{"formula": "CaMgAu2Ga", "sg": "I-4m2", "xc": "MACE-MPA-0 (machine-learned potential)", "cell volume per atom [Å3/atom]": 22}
{"formula": "ordered In0.25Ga0.75As", "sg": "Pmm2", "xc": "GFN1-xTB (tight binding)", "cell volume per atom [Å3/atom]": 24}
{"formula": "Zr3Au2Cd", "sg": "P4/mmm", "xc": "r²SCAN", "cell volume per atom [Å3/atom]": 20}
{"formula": "HgZn4S2Se3", "sg": "R3m", "xc": "LDA", "cell volume per atom [Å3/atom]": 22}
{"formula": "IrRhAl2", "sg": "Cmme", "xc": "r²SCAN", "cell volume per atom [Å3/atom]": 14}
{"formula": "Ta4SnC2As", "sg": "P-6m2", "xc": "LDA", "cell volume per atom [Å3/atom]": 15}
{"formula": "Hf2S2SeTe", "sg": "P3m1", "xc": "r²SCAN+rVV10", "cell volume per atom [Å3/atom]": 25}
{"formula": "Ba2ZnO3", "sg": "Pnma", "expt.": "Ba2ZnO3 (C2/c): volume = 17.36 Å³/atom (diffraction)", "xc": "PBEsol", "cell volume per atom [Å3/atom]": 17}
{"formula": "TiMo5Sb2", "sg": "P-4m2", "xc": "HSE06", "cell volume per atom [Å3/atom]": 16}
{"formula": "CuO (cupric oxide)", "sg": "Pnma", "expt.": "CuO (C2/c): volume = 10.13 Å³/atom (diffraction)", "xc": "r²SCAN+D3(BJ)", "cell volume per atom [Å3/atom]": 10}
{"formula": "Y3CuGa2Al3", "sg": "P-62m", "xc": "r²SCAN", "cell volume per atom [Å3/atom]": 20}
{"formula": "rhombohedral Ba2BiSbO6", "case": "pressurized to 2 GPa", "expt.": "Ba2BiSbO6 (R-3) at ambient pressure: volume = 15.66 Å³/atom (diffraction)", "xc": "r²SCAN+SOC", "cell volume per atom [Å3/atom]": 16}
{"formula": "K2Li2TiSe4", "sg": "C222", "xc": "r²SCAN", "cell volume per atom [Å3/atom]": 27}
{"formula": "CdP2", "sg": "Pna21", "expt.": "volume = 23.07 Å³/atom (diffraction)", "xc": "r²SCAN+D3(BJ)-ATM", "cell volume per atom [Å3/atom]": 23}
{"formula": "HgZnSSe", "sg": "R3m", "xc": "PET-OMAD-S (machine-learned potential)", "cell volume per atom [Å3/atom]": 24}
{"formula": "CsK2As", "sg": "Fm-3m", "xc": "PBEsol", "cell volume per atom [Å3/atom]": 35}
{"formula": "Cd2Hg2SeTe3", "sg": "Pmm2", "xc": "r²SCAN", "cell volume per atom [Å3/atom]": 34}
{"formula": "YAlPAs", "sg": "P3m1", "xc": "PBEsol", "cell volume per atom [Å3/atom]": 26}
{"formula": "Sc2SiSe", "sg": "R-3m", "xc": "PBEsol", "cell volume per atom [Å3/atom]": 20}
{"formula": "Sn4SiS4Se6", "sg": "P3m1", "xc": "r²SCAN+D3(BJ)", "cell volume per atom [Å3/atom]": 24}
{"formula": "CsK2Br3", "sg": "P-3m1", "xc": "rev-vdW-DF2", "cell volume per atom [Å3/atom]": 40}
{"formula": "Rb2NaInCl6", "sg": "Fm-3m", "xc": "r²SCAN", "cell volume per atom [Å3/atom]": 28}
{"formula": "Ca2LaTaO6", "sg": "R-3", "case": "biaxial ε_∥ = +1.6%, (0001) plane", "xc": "r²SCAN+rVV10", "cell volume per atom [Å3/atom]": 15}
{"formula": "YWN3", "sg": "Pm", "case": "biaxial ε_∥ = -1.2%, (001) plane", "xc": "PBEsol", "cell volume per atom [Å3/atom]": 15}